Ca2La2Zn [Cmcm]
functional: SevenNet-0 (machine-learned potential)
bulk modulus B: 25 GPa

LaSn2Sb [P4/mmm]
functional: DFT (PBEsol)
bulk modulus B: 63 GPa

MgPd2Cu [Fm-3m]
functional: PET-OMat-S (machine-learned potential)
bulk modulus B: 119 GPa

CsMg2Hg2As3 [Pmmm]
functional: PET-OMAD-S+D3(BJ) (machine-learned potential)
bulk modulus B: 37 GPa

Ag3Tl3Te4Se2 [C2/m]
functional: DFT (PBEsol)
bulk modulus B: 54 GPa

La3Y3In2GaGe3 [C2]
functional: MACE-MPA-0 (machine-learned potential)
bulk modulus B: 57 GPa

GaAlB2N4 [R3m]
functional: DFT (PBEsol)
bulk modulus B: 252 GPa

LaCN2I [P2_1/m]
functional: PET-OMAD-S (machine-learned potential)
bulk modulus B: 56 GPa

ScMn3Pb2 [P-3m1]
functional: MACE-MPA-0 (machine-learned potential)
remark: not the ground state
bulk modulus B: 65 GPa

Sr2MgZn [P4/mmm]
functional: DFT (PBEsol)
bulk modulus B: 24 GPa

Ga6P3As2Sb [P-4m2]
functional: DFT (PBEsol)
bulk modulus B: 73 GPa

MgHgIn2F10 [P-1]
functional: DFT (PBEsol)
bulk modulus B: 34 GPa

Al4NAs2Bi [I-4]
functional: PET-OMAD-S (machine-learned potential)
bulk modulus B: 78 GPa

Hf2VTiN4 [Pmm2]
functional: DFT (PBEsol)
bulk modulus B: 270 GPa

LaAgPt2Zn2 [Cccm]
functional: DFT (PBEsol)
bulk modulus B: 135 GPa

CsNa2BN2 [I4/mmm]
functional: rev-vdW-DF2
bulk modulus B: 43 GPa

Mg2RuAl [P6_3/mmc]
functional: DFT (PBEsol)
bulk modulus B: 90 GPa

α-cristobalite SiO2 [P41212]
functional: r2SCAN meta-GGA
bulk modulus B: 14 GPa
expt.: bulk modulus = 16.4 GPa (Hill average of Brillouin-scattering elastic constants)

Mg2SnGe2O8 [C2/m]
functional: SevenNet-l3i5 (machine-learned potential)
bulk modulus B: 135 GPa

In2AlAs2Sb [Cm]
functional: PET-OMat-S (machine-learned potential)
bulk modulus B: 49 GPa

RbSnGaF6 [P1]
functional: DFT (PBEsol)
bulk modulus B: 18 GPa

KYSSe [R3m]
functional: DFT (PBEsol)
bulk modulus B: 43 GPa

Ac4N2O3 [C2/m]
functional: DFT (PBEsol)
bulk modulus B: 79 GPa

ZnGa4As4S [R3m]
functional: DFT (PBEsol)
bulk modulus B: 70 GPa